Formula & Symmetry & Case & Functional & Remark & net magnetization [μ_B/atom] & experiment \\
\hline
Ta$_2$MnRu$_3$ & P4/mmm, no. 123 & - & WC & - & 0.7 & - \\
C$_2$H$_8$CoN$_2$O$_4$Te$_2$ & P2$_1$/c, no. 14 & at 8 GPa & DFT (r2SCAN) & - & 0.2 & - \\
NpH$_3$ (neptunium trihydride) & P$\bar{3}$m1, no. 164 & +3.6% (0001) biaxial strain, out-of-plane dimension fixed & DFT-PBEsol & - & 0.0 & - \\
Mn$_2$N (dimanganese nitride) & P$\bar{3}$1m, no. 162 & up-up-down magnetic order & DFT (r2SCAN) & - & 0.7 & - \\
Ni6IrPt & P4/mmm & on the lattice of Rh6IrPt & TM & - & 0.8 & - \\
Ir$_3$Co & I4/mmm, no. 139 & uniaxial strain ∥ [001]: -1% & DFT-PBEsol & - & 0.3 & - \\
USSe & Pnma, no. 62 & +1.5% strain along [100], no Poisson relaxation & PBEsol+SOC & - & 0.5 & unstrained USSe (Pnma): saturation moment per atom = 0.3633 μB (2 K, SQUID magnetometry) \\
Cr$_2$NiCu & P4/mmm, no. 123 & - & DFT (r2SCAN) & - & 0.0 & - \\
Ga$_4$Fe$_4$C & I4/mmm, no. 139 & - & DFT-PBEsol & - & 0.4 & - \\
TiFe$_5$ & F$\bar{4}$3m, no. 216 & - & DFT (r2SCAN) & doubtful & 1.9 & - \\
LiMnBiO & Pmma, no. 51 & - & r2SCAN+rVV10 & - & 0.0 & - \\
ordered Co$_3$Al$_{0.5}$Ga$_{0.5}$ & P4/mmm, no. 123 & (110) plane strained biaxially by +1.5% & DFT-PBEsol & - & 0.9 & - \\
ordered MnS$_{0.5}$Te$_{0.5}$ & Pmc2$_1$, no. 26 & - & PBEsol+SOC & - & 2.4 & - \\
CrMn$_2$Cl$_6$ & C2/m, no. 12 & - & PBEsol+SOC & - & 1.6 & - \\
MnAlSn & P4/nmm, no. 129 & two-up, two-down spin sequence & GAM & - & 0.0 & - \\
Ti$_2$Cr$_2$C$_3$ & R3m, no. 160 & - & DFT (r2SCAN) & - & 0.3 & - \\